First-principles data

tetragonal Mg2 N4 Si1 Sn1 in I-4, (100) surface, 9.4-Å-thick slab | DFT (LDA) | ionization potential 5.58 eV
Sb2S3 in Pnma, sheet, 2 layers | r2SCAN+rVV10 | ionization potential 5.52 eV
HfZrPtS6, sheet | PBE0@PBE | ionization potential 7.19 eV
Li2 Te1, slab model of the (111) surface, approximately 11 Å thick, with In on the outermost Li sites | SCAN | ionization potential 4.71 eV
orthorhombic Mo1 O6 W1 in Pmc21, 2D sheet, layer count 1 | r2SCAN+rVV10 (remark: doubtful) | ionization potential 9.11 eV
trigonal Ga1 In1 Se2 in P-3m1, 2D sheet, 3 layers thick | PBE+D3(BJ) (remark: doubtful) | ionization potential 5.54 eV
hexagonal S2 W1 in P63/mmc, 2D sheet, 3 layers thick | rev-vdW-DF2 | ionization potential 5.34 eV [expt.: S2 W1 (R3m): ionisation energy 5.74 eV (film, 1 layer)]
NaLiAl2O4 in C2/m, (010) surface, 5.7 Å film | HSE06@PBE | ionization potential 6.87 eV
Ge1 S2 Se4 Sn2, 2D sheet | DFT-PBEsol (remark: doubtful) | ionization potential 5.74 eV
orthorhombic Ge1 O4 Si1 in Cmmm, (010) surface, 6.1-Å-thick slab | DFT-PBEsol | ionization potential 7.98 eV
corundum-type In2O3 in R-3c, (0001) surface, 12.1-Å-thick slab | DFT-PBEsol | ionization potential 6.40 eV [expt.: In2O3 (Ia-3): ionisation energy 8.15 eV]
marcasite-type OsP2 in Pnnm, (010) surface, 11.8-Å-thick slab | WC | ionization potential 5.37 eV